At the PET-OMat-S (machine-learned potential) level, ordered Mg0.75Hg0.25S0.25Te0.75 (P3m1) shows an atomic volume of 32.0 Å³/atom.
At the PBEsol level, NbRuCo2 (P4/mmm) shows a softest optical mode frequency at q = 0 (negative if unstable) of 162.9 1/cm.
At the LDA level, In2AlAsSb2 (Imm2) (+3.6% (100) biaxial strain) shows an E_strained − E_unstrained of 22.46 meV/atom and a mean biaxial stress (tension positive) of 3.385 GPa.
According to PET-OMat-S (machine-learned potential), Ti2IrNiSi2 (P21/m) (under uniaxial strain of -0.75% in the [001] direction) has an atomic volume of 13.9 Å³/atom.
According to LDA, In6AlAs4Sb3 (Imm2) has a maximum first-shell bond length around indium of 2.764 Å.
At the r²SCAN level, MgCdW2O8 (P2) shows a calculated band-gap energy of 3.55 eV.
According to r²SCAN, SrHfO3 (P4/mbm) (-1.5% uniaxial strain along [110]) has an avg. transverse strain εT of 0.258 %.
According to SevenNet-0 (machine-learned potential), a two-dimensional (2D) nanosheet of CoCl2 (uniaxial strain εxx = -0.75%, x ∥ shortest lattice vector) (remark: without LO-TO splitting) has a top zone-centre optical mode of 225 1/cm.
At the AM05 level, MgSnS3 (P1) shows an atomic volume of 22.3 Å³/atom.
At the revPBE level, SrNbO3 (Cmcm) (under 5 GPa) shows a calculated band-gap energy of 0.00 eV.
Experiment gives SrPbO3 (Pnma) a volume of 14.54 Å³/atom (diffraction). According to PBEsol, SrPbO3 (I4/mcm) has an atomic volume of 14.8 Å³/atom.
At the LDA level, SbB3N4 (P-6m2) shows a heat of formation of 0.90 eV per atom.